cubic LuPd₃ (#221) by r2SCAN+rVV10 -> cell volume per atom 16.5 Å3/atom; vs observed: volume = 16.35 Å³/atom (diffraction)
double perovskite Ca₂NiWO₆ by PBE+U -> net magnetization 0.20 μB per atom
tetragonal In₃PAs₂ (#119) by optB88-vdW (remark: without LO-TO splitting) -> maximum zone-center phonon frequency (no LO-TO splitting) 286 cm^-1
rhombohedral MgZnGe₂O₆ (#146), at 6 GPa by PBEsol -> a 4.929 angstrom, cell parameter along the c axis 13.63 angstrom, calculated density 5.749 g/cm^3, average distance from each atom to its closest neighbor 1.886 angstrom
rhombohedral AlGaO₃ (#161), -0.5% uniaxial strain along [0001] by MACE-MPA-0+D3(BJ) (machine-learned potential) -> ΔE vs. the undeformed cell 0.222 meV per atom, axial stress under uniaxial loading (tensile positive) -1.565 GPa
wurtzite AlN (#186), +1.5% biaxial strain in the (0001) plane by r2SCAN (remark: without LO-TO splitting) -> maximum zone-center phonon frequency (no LO-TO splitting) 729 cm^-1; vs observed: AlN (F-43m): highest zone-centre phonon = 646 cm⁻¹ (film, infrared spectroscopic ellipsometry)
monoclinic WAs₂O₇ (#14), +0.8% biaxial strain in the (010) plane by LDA -> maximum distance from As to its first-shell neighbors 2.335 angstrom, (010) out-of-plane strain -1.028 %
rhombohedral InGaO₃ (#148), -0.8% biaxial strain in the (0001) plane by PBEsol -> mh* (harmonic average over directions) 1.566 m₀, ΔE vs. the undeformed cell 1.853 meV per atom, average in-plane stress (tensile positive) -3.062 GPa